According to r²SCAN+rVV10, In<sub>7</sub>S<sub>10</sub> in #155 (remark: without LO-TO splitting) has a top zone-centre optical mode of 373 1/cm.
According to r²SCAN+rVV10, ClLaSe in #62 (remark: without LO-TO splitting) has a top zone-centre optical mode of 240 1/cm.
According to r²SCAN+rVV10, CsBeCrSe3 in Cmcm (remark: without LO-TO splitting) has a top zone-centre optical mode of 526 1/cm.
At the r²SCAN level, Bi2CuO4 in I4cm (remark: without LO-TO splitting) shows a top zone-centre optical mode of 640 1/cm. As measured, Bi2CuO4 (P4/ncc) has a highest zone-centre phonon of 589 cm⁻¹ (film, 700 nm, 295 K, Raman).
According to r²SCAN, Al<sub>2</sub>Ga<sub>3</sub>La<sub>3</sub>O<sub>14</sub>Sn in #150 (remark: without LO-TO splitting) has a top zone-centre optical mode of 820 1/cm.
According to r²SCAN+U, iseite (Mn<sub>2</sub>Mo<sub>3</sub>O<sub>8</sub>) (remark: without LO-TO splitting) has a top zone-centre optical mode of 825 1/cm.
According to r²SCAN, Ca<sub>2</sub>OSc<sub>2</sub>Si<sub>2</sub> in #139 (remark: without LO-TO splitting) has a top zone-centre optical mode of 446 1/cm.
According to r²SCAN, Cd<sub>2</sub>MgS<sub>3</sub> in #44 (remark: without LO-TO splitting) has a top zone-centre optical mode of 338 1/cm.
At the r²SCAN+rVV10 level, F<sub>5</sub>GeSe<sub>2</sub> in #12 (remark: has imaginary modes; without LO-TO splitting) shows a top zone-centre optical mode of 687 1/cm.
According to r²SCAN, Ag<sub>2</sub>AuF<sub>6</sub>Ga in #12 (remark: without LO-TO splitting) has a top zone-centre optical mode of 557 1/cm.
According to r²SCAN+rVV10, AgGaSiSe4 in I-4 (remark: without LO-TO splitting) has a top zone-centre optical mode of 416 1/cm.
According to r²SCAN, DyO<sub>6</sub>RhSr<sub>3</sub> in #167 (remark: without LO-TO splitting) has a top zone-centre optical mode of 581 1/cm.